Task: estimate the r2SCAN result for ordered NaCd0.5Zn1.5Al0.5Ga0.5O4 (No. 1) (remark: without LO-TO splitting).
Answer: highest-frequency Γ mode without LO–TO splitting 733 1/cm

Task: estimate the r2SCAN result for RbKNaSb (No. 186) (remark: without LO-TO splitting).
Answer: highest-frequency Γ mode without LO–TO splitting 147 1/cm

Task: estimate the PBEsol result for Gd3C (No. 71) (remark: without LO-TO splitting).
Answer: highest-frequency Γ mode without LO–TO splitting 371 1/cm

Task: estimate the MACE-MPA-0 (machine-learned potential) result for BaCa2LaIr (No. 123) (remark: without LO-TO splitting).
Answer: highest-frequency Γ mode without LO–TO splitting 190 1/cm

Q: What does r2SCAN+D4 give for CsLiTeCl6 (P312) (remark: without LO-TO splitting)?
A: The highest-frequency Γ mode without LO–TO splitting is 306 1/cm.

Task: estimate the LDA result for Nb3Cu (Cmmm) (remark: without LO-TO splitting).
Answer: highest-frequency Γ mode without LO–TO splitting 240 1/cm

Q: What does optPBE-vdW give for tetragonal SrCuO2 (under biaxial strain of +1.6% in the (001) plane, other dimensions fixed) (remark: without LO-TO splitting)?
A: The highest-frequency Γ mode without LO–TO splitting is 429 1/cm.
Measurements on unstrained SrCuO2 (Cmcm) find a highest zone-centre phonon of 580 cm⁻¹ (single crystal, polarized far-infrared reflectivity fit).

Task: estimate the PBEsol result for NaYO2 (No. 141) (remark: without LO-TO splitting).
Answer: highest-frequency Γ mode without LO–TO splitting 417 1/cm

Q: What does HSE06 give for AlB2 (P6/mmm) (remark: without LO-TO splitting)?
A: The highest-frequency Γ mode without LO–TO splitting is 1014 1/cm.
In experiments on AlB2 (P6/mmm), the highest zone-centre phonon is 980 cm⁻¹ (hexagonal AlB2-type, Raman scattering).

Q: What does PBEsol give for BaCu2Te2 (I4/mmm) (remark: without LO-TO splitting)?
A: The highest-frequency Γ mode without LO–TO splitting is 143 1/cm.

Task: estimate the PET-MAD-S 1.6 (machine-learned potential) result for C15 TiCo2 (strained +5.4% in shear between [001] and [110]) (remark: without LO-TO splitting).
Answer: highest-frequency Γ mode without LO–TO splitting 408 1/cm

Q: What does r2SCAN give for CuHf2Sb3 (No. 115) (remark: without LO-TO splitting)?
A: The highest-frequency Γ mode without LO–TO splitting is 173 1/cm.